Calculated properties

formula & space group & case & functional & remark & formation energy [eV/atom] & expt. \\
\hline
barium aluminum tantalate (Ba$_2$AlTaO$_6$) & P4/mmm, tetragonal & - & GGA-PBE & doubtful: it includes the strain energy of another functional's geometry & -2.9 & - \\
LaTi2TaO8 & I-4m2 & - & MACE-MPA-0 (machine-learned potential) & - & -3.1 & - \\
C1 N2 V3 & R32, rhombohedral & - & DFT-LDA & - & -1.1 & - \\
InGa2AlSe6 & R3 & - & GGA-PBEsol & doubtful: it includes the strain energy of another functional's geometry & -0.5 & - \\
As3 Bi1 Ga2 In2 & P3m1, trigonal & - & GGA-PBE & - & -0.1 & - \\
Br2 Cu1 Na1 & R$\bar{3}$m, rhombohedral & - & GGA-PBEsol & - & -0.9 & - \\
Ni7 Pt1 & C2/m, monoclinic & - & GGA-PBEsol & - & 0.0 & - \\
ordered V$_3$Ge$_{0.5}$Si$_{0.5}$ & Pm$\bar{3}$, cubic & - & GGA-PBE & doubtful: it includes the strain energy of another functional's geometry & -0.4 & - \\
ordered Hf$_{0.5}$Zr$_{0.5}$N & P4/mmm, tetragonal & - & LAK & - & -1.8 & - \\
Ge1 Ni1 Pb1 Ti1 & Pmn2$_1$, orthorhombic & - & PET-OMat-S (machine-learned potential) & - & -0.2 & - \\
CuAu-ordered Al$_{0.5}$Ga$_{0.5}$As & P$\bar{4}$m2, tetragonal & - & GGA-PBE & - & -0.4 & - \\
Ti2GaAl & Pmmm & - & GGA-PBEsol & - & -0.5 & - \\
Li4TlCrO4 & Fmm2 & - & PBE+U & - & -1.8 & - \\
HfTi2VSi4 & Pmmm & - & r²SCAN & - & -0.4 & - \\
S4 Se2 Sn3 & P$\bar{3}$m1, trigonal & - & PET-OMat-S (machine-learned potential) & doubtful: it includes the strain energy of another functional's geometry & -0.3 & - \\
ordered MnPS$_{1.5}$Se$_{1.5}$ & R3, rhombohedral & - & vdW-DF-cx & doubtful: it includes the strain energy of another functional's geometry & -0.4 & - \\
silicon dioxide (SiO$_2$) & C2, monoclinic & - & r²SCAN & doubtful: it includes the strain energy of another functional's geometry & -3.0 & SiO2 (P3121): formation enthalpy -910.9 kJ/mol (298 K, Kubaschewski thermochemical tables) \\
ordered In$_{0.5}$Ga$_{0.5}$Sb & Cm, monoclinic & Cm-ordered, unlike-pair fraction 39% & PET-OMat-S (machine-learned potential) & - & -0.1 & - \\
ordered MgTe$_{0.5}$S$_{0.5}$ & P$\bar{4}$m2, tetragonal & - & PET-OMAD-S+D3(BJ) (machine-learned potential) & - & -1.1 & - \\
Ag1 Al1 Cu1 Pt1 & Pmmm, orthorhombic & - & GGA-PBEsol & - & -0.4 & - \\
As1 B1 Ga1 Sb1 & Pmm2, orthorhombic & - & GGA-PBEsol & - & 0.2 & - \\
cuprous telluride (Cu$_2$Te) & I4$_1$/amd, tetragonal & - & RPBE & - & 0.1 & Cu2Te (phase not stated): formation enthalpy -10 kcal/mol (298 K) \\
Al1 Rh4 Sb1 Zr2 & R$\bar{3}$m, rhombohedral & - & MACE-MPA-0 (machine-learned potential) & - & -0.8 & - \\
hexagonal GST124 & R$\bar{3}$m, rhombohedral & - & DFT-LDA & - & 0.0 & formation enthalpy -79.14 kJ/mol (layered tetradymite-like, 298 K, silver-saturated, extrapolated from 455-505 K, EMF of galvanic cells) \\